Computed values

Ba3Mn2FeO9 [P3m1], +1.5% equibiaxial strain in (0001); PBEsol+DMFT; calculated band gap: 0.00 eV
CaAl2S4 [I4/m]; mBEEF; calculated band gap: 4.38 eV; vs experimental value: CaAl2S4 (Fddd): band gap 4.63 eV (single crystal, 300 K, optical energy gap)